crystal & space group & theory & remark & result & lab value \\
\hline
monoclinic AcBi$_{2}$ & C2/m & anisotropic Eliashberg theory in r2SCAN & - & superconducting temperature by anisotropic Eliashberg theory in r2SCAN 1.3 K & - \\
rhombohedral CKNO & R3m & HSE & - & calculated least direct gap 6.04 eV & - \\
tetragonal MgO$_{6}$Ta$_{2}$ & P4$_{2}$/mnm & r²SCAN & - & static permittivity 31.3 & static permittivity 30.5 (powder, microwave dielectric measurement) \\
Sc3NiH4 & P4/mmm & r²SCAN & - & energy of formation -0.64 eV/atom & - \\
A15 GeTa$_{3}$ & Pm$\bar{3}$n & r²SCAN & - & shear modulus 67 GPa; Young's modulus 180 GPa & - \\
monoclinic Hf$_{3}$OS$_{5}$ & P2$_{1}$/m & r2SCAN+rVV10 & - & bulk modulus 52 GPa & - \\
BiTeI & F-43m & r2SCAN+rVV10 & - & bulk modulus 17 GPa & BiTeI (P3m1): bulk modulus 20.5 GPa (third-order Birch-Murnaghan fit) \\
TbBiV2W2O12 & Pc & Boltzmann equation in r2SCAN+U & without scattering by spins & ratio of the best direction's lattice thermal conductivity to the worst's at 300 K by the Boltzmann equation in r2SCAN+U 1.41; lattice thermal conductivity in its worst direction at 300 K by the Boltzmann equation in r2SCAN+U 2.85 W/(m K); mean lattice thermal conductivity in r2SCAN+U at 300 K 3.36 W/(m K) & - \\